| compound | symmetry | system | theory | remark | result | experiment |
|---|---|---|---|---|---|---|
| KLiCdS2 | C2/m | - | SevenNet-0 (machine-learned potential) | - | atomic volume 25.5 A^3/atom | - |
| ZrTi3Te8 | R-3m | - | HSE06+D3(BJ) | - | shear modulus (VRH average) 21.10 GPa; isotropic Young's modulus in the Voigt–Reuss–Hill (VRH) scheme 53.09 GPa; elastic stiffness constant C11 82.52 GPa; elastic stiffness constant C12 18.91 GPa; elastic stiffness constant C13 16.96 GPa; elastic stiffness constant C33 61.56 GPa | - |
| Y8InSb3Te4 | R-3m, rhombohedral | - | DFT-PBEsol | - | atomic volume 28.5 A^3/atom | - |
| ordered Ga0.5Al0.5P | P3m1, trigonal | - | DFT-PBEsol | - | atomic volume 20.3 A^3/atom | - |
| Mo2WVSe5Te3 | Pm, monoclinic | at 4.5 GPa | PBEsol+DMFT | - | maximum long-time d-shell magnetic moment in the paramagnetic phase 0.320 μB; max. d-shell μ_inst 1.868 μB; quasiparticle mass enhancement 1.148 | - |
| Ta2Ru4CoNi | P4/mmm | -1% uniaxial strain along [001] | DFT-r2SCAN | - | DOS near E_F (about ±0.2 eV) 0.955 states/eV per atom; stress along the uniaxial loading direction (positive for tension) -1.603 GPa | - |
| Zr2Mo2C3 | R-3m, rhombohedral | - | DFT (LDA) | - | DOS near E_F (about ±0.2 eV) 0.438 states/eV per atom | - |
| CoPt | Pmma | at 20 GPa | PBEsol+SOC | - | DOS near E_F (about ±0.2 eV) 1.006 states/eV per atom; largest local magnetic moment (spin contribution) 1.753 μB; max. abs. orbital moment on a single atom 0.071 μB | CoPt (CuAuI type, P4/mmm) at ambient pressure: ordered moment 1.6 μB (for Co, ordered) |
| C26H16O2 | P21/c, monoclinic | - | HSE06+D3 | - | lattice parameter a 17.72 Å; b 7.525 Å; c-axis length 6.610 Å; density 1.376 g/cc; average nearest-neighbor distance 1.163 Å; β angle of the conventional unit cell 99.13 degrees | a = 17.914, b = 7.661, c = 6.658 Å (single crystal, 296 K, single-crystal X-ray diffraction, on the paper's own axes) |
| TaCoNiAl5 | Pmm2, orthorhombic | - | DFT-PBEsol | - | atomic volume 13.8 A^3/atom | - |
| C7H5BrS2 | P21, monoclinic | - | r2SCAN+D3(BJ) | - | direction-averaged hole mass m_h (harmonic mean) 2.516 m₀ | - |
| Pt3AuGa4 | P4/mmm, tetragonal | - | DFT-r2SCAN | - | DOS near E_F (about ±0.2 eV) 0.294 states/eV per atom | - |
| Mg2RuH6 | Fm-3m, cubic | at 6 GPa | DFT (LDA) | - | calculated minimum direct energy gap 3.061 eV | - |
| ordered CdSe0.5Te0.5 | - | two-dimensional structure | DFT-r2SCAN | - | workfunction 4.80 eV | - |
| HgAsP | C2, monoclinic | -2.4% uniaxial strain along [010] | DFT-PBEsol | - | first-shell Hg bond distance (max.) 3.157 Å; avg. transverse strain ε_T 0.441 % | - |
| Y2Co2CIn2 | C2/m, monoclinic | at 2.5 GPa | DFT-r2SCAN | - | atomic volume 18.2 A^3/atom | - |
| C2N2Se3 | Pnma | - | DFT (LDA) | - | m_e* 0.65 m₀ | - |
| calcite-type AlBO3 | R-3c, rhombohedral | - | DFT (LDA) | - | atomic volume 7.7 A^3/atom | volume 7.91 Å³/atom (diffraction) |
| GaAl3SbAs3 | P3m1 | - | SCAN0 | - | calculated energy band gap 1.48 eV | - |
| Mg7S5Se2 | R-3m | -0.8% biaxial strain in the (0001) plane | DFT-HSE06 | - | lattice parameter a 3.693 Å; c-axis length 64.12 Å; density 3.212 g/cc; average nearest-neighbor distance 2.612 Å; shortest Se–X distance (X in the first shell) 2.674 Å; first-shell Se bond distance (max.) 2.674 Å | - |
| SnBiSbTe4 | P21/m, monoclinic | - | rev-vdW-DF2 | doubtful: the gap is so narrow that the bands may be inverted | m_e* 0.10 m₀ | - |
| ordered Sr0.5Ca0.5PdAl3 | Amm2, orthorhombic | - | DFT-PBEsol | - | enthalpy of formation -0.54 eV atom⁻¹ | - |
| Pd8CoCuIn6 | I4/mmm | - | DFT-r2SCAN | - | total magnetic moment per atom 0.13 μB/atom | - |
| HfTaW2Si4C8 | Cm, monoclinic | - | DFT-r2SCAN | - | DOS near E_F (about ±0.4 eV) 0.297 states/eV per atom | - |